DFT results

## Heusler AlPd₂Sc, (1 1 0) surface plane, 11.1-Å-thick slab
mBEEF results
computed band gap Eg: 0.00 eV

## tetragonal AlAsGaP in I4̄m2
GGA-PBEsol results
electronic density of states near the Fermi level (within about 0.4 eV): 0.445 states/eV per atom
G_Hill: 22.84 GPa
E_Hill: 63.35 GPa
Poisson's ratio νH in the Hill approximation: 0.387
longitudinal wave speed cL in a polycrystal: 5.056 km s⁻¹
transverse acoustic velocity vT in polycrystalline form: 2.172 km s⁻¹

## Ca3Ag4Al7 in P-1, neutral Ag-on-Al antisite (6-fold site), 28-atom cell, from the pure elements
r²SCAN+D3(BJ) results
ΔEf: 0.06 eV

## NbRh2Cu in P4/mmm, neutral Cu vacancy, 32-atom cell, from the pure elements
GGA-PBEsol results
ΔEf: 1.85 eV

## Zr4Zn3Al in P4/mmm, neutral B interstitial, 32-atom cell
OFR2 results
electronic density of states near the Fermi level (within about 0.4 eV): 0.651 states/eV per atom

## tetragonal Co₂Hf₃Rh in P4/mmm, (1 1 0) surface plane, 8.9-Å-thick slab
r²SCAN results
magnetic moment: 0.20 μ_B/atom

## L12 Pt₃Ti, (3 1 1) surface plane, 7.1-Å-thick slab
mTASK results
vacuum work function: 4.54 eV
expt.: Pt3Ti (Pm-3m): work function 5.02 eV (single crystal, (111) face, ultraviolet photoelectron spectroscopy)

## InSbTe4 in C2/m
HSE results
remark: doubtful: it includes the strain energy of another functional's geometry
ΔEf: -0.09 eV per atom

## rhombohedral Co₄Cu₂Ni in R3̄m, (112̄0) surface plane, 3.7-Å-thick slab
GGA-PBEsol results
magnetic moment: 1.10 μ_B/atom

## Mg3Au2Ge4 in C2/m
GGA-PBEsol results
computed band gap Eg: 0.00 eV

## hexagonal Al₅Ba₄CaSn in P6̄m2, neutral Al monovacancy (3-fold site), 33-atom supercell, referenced to the pure elements
MACE-MPA-0 (machine-learned potential) results
ΔEf: 1.06 eV

## Ag2In in P-6m2, Zn substituting for In (site 1 of 3), 1 in 16
GGA-PBEsol results
ΔE_sub: -0.13 eV